Simulation summary

Within HSE06@PBE, monoclinic indium(II) selenide in #12 is found to have a theoretical smallest direct gap of 1.589 eV. Measurements on InSe (rhombohedral, R3m) find a smallest direct gap of 1.35 eV.
VWO5 in Pmn21 was studied in SevenNet-l3i5 (machine-learned potential), where its bulk modulus B equals 133 GPa.
GeSi11 in #25 was studied in Tersoff (force field), where its polycrystalline shear modulus in the Voigt-Reuss-Hill approximation equals 52.52 GPa, its Young's modulus E in the Hill approximation equals 133.2 GPa, its polycrystalline Poisson's ratio ν (Hill average) equals 0.268, its empirically predicted hardness HV equals 7.931 GPa, its longitudinal wave speed cL in a polycrystal equals 7.972 km s⁻¹ and its transverse wave speed cT in a polycrystalline solid equals 4.486 km s⁻¹.
Within PBE+U, B2F3Gd3O6 in #15 is found to have a total magnetic moment per atom of 1.50 μB/atom.
Ga2AlP2Sb in P3m1 was studied in r²SCAN, where its crystallographic density Dx equals 4.206 g/cm³, its avg. NN distance rNN equals 2.406 Å, its cell parameter a equals 4.017 Å, its c-axis lattice parameter equals 9.893 Å and its P-site bond length averaged over the 4 nearest neighbours equals 2.413 Å.
HfCo2PdSi4 in Pm was studied in GGA-PBE, where its minimum first-shell coordination distance d_min of Si equals 2.279 Å and its longest Si–X distance (X = first-shell neighbor) equals 2.991 Å.
Within GGA-PBE, Ta2TiC3 in P-3m1 (-1.2% uniaxial strain along [0001]) is found to have an average lateral strain of 0.291 %.
Within GGA-PBEsol, Hf3O8Zr in #25 (+0.5% uniaxial strain along [001]) (remark: doubtful) is found to have a harmonic average of the effective mass of holes over crystal directions of 1.164 m₀.
As3In5P2 in #44 was studied in GGA-PBEsol, where its E_form equals -0.20 eV per atom.
GaN4Sc3 in #123 was studied in GGA-PBE, where its theoretical smallest direct gap equals 0.229 eV.
boron monophosphide (BP) in #225 was studied in PET-OMAD-S (machine-learned potential), where its mean atomic volume equals 9.8 Å³/atom. As measured, BP (F-43m) has a volume of 11.68 Å³/atom (diffraction).
AgMn2Zn in #123 was studied in GGA-PBE (remark: not the ground state), where its crystallographic density Dx equals 7.818 g/cm³, its avg. NN distance rNN equals 2.698 Å, its cell parameter a equals 2.821 Å, its c-axis lattice parameter equals 7.555 Å and its Ag-site bond length averaged over the 14 nearest neighbours equals 2.969 Å.
Within GGA-PBE, Li3NbS4 in #215 is found to have a polycrystalline shear modulus in the Voigt-Reuss-Hill approximation of 6.74 GPa, a Young's modulus E in the Hill approximation of 16.94 GPa, a C11 of 31.28 GPa, a C12 of 1.79 GPa and a C44 of 3.74 GPa.
Lu4PdGe8 in Pmm2 (at 5 GPa) was studied in GGA-PBEsol, where its cell parameter a equals 3.838 Å, its unit cell dimension b equals 3.906 Å, its c-axis lattice parameter equals 15.70 Å, its crystallographic density Dx equals 9.790 g/cm³ and its avg. NN distance rNN equals 2.634 Å.
MgCd2Zn3O6 in Cm was studied in DFT-LDA, where its theoretical energy gap equals 0.41 eV.
Co2O3Zn in #12 (spins ferromagnetic) was studied in vdW-DF-cx, where its mean atomic volume equals 9.4 Å³/atom.
Within GGA-PBEsol, cubic perovskite caesium manganese fluoride is found to have a crystallographic density Dx of 5.169 g/cm³, an avg. NN distance rNN of 2.320 Å, a cell parameter a of 4.285 Å and a Cs-site bond length averaged over the 12 nearest neighbours of 3.030 Å. Measurements on it find a = 4.331 Å (cubic perovskite (CsMnF3 II), high-pressure phase quenched to ambient conditions).
MgO4Zn3 in #156 (+2.4% biaxial strain in the (0001) plane) was studied in PET-OMAD-S+D3(BJ) (machine-learned potential), where its mean atomic volume equals 11.8 Å³/atom.
A sheet of Ga4S5Se was studied in GGA-PBE, where its E_form equals -0.51 eV per atom.
Mo2NbSe8W in #156 (-3% biaxial strain in the (0001) plane) was studied in optB88-vdW, where its near-Fermi-level density of states (DOS, window half-width ≈ 0.4 eV) equals 0.252 states/eV per atom.
Within GGA-PBE, Hf2MoV2W in #12 is found to have a lowest zone-center optical phonon frequency (negative if imaginary) of 122.4 1/cm.
Within vdW-DF, BrSbW in #187 is found to have a near-Fermi-level density of states (DOS, window half-width ≈ 0.2 eV) of 0.749 states/eV per atom.
C15 HfZn2 was studied in r²SCAN, where its mean atomic volume equals 16.1 Å³/atom. In the lab, it shows a volume of 16.34 Å³/atom (diffraction).
AgOSeY in #160 was studied in SevenNet-0 (machine-learned potential), where its E_form equals -1.63 eV per atom.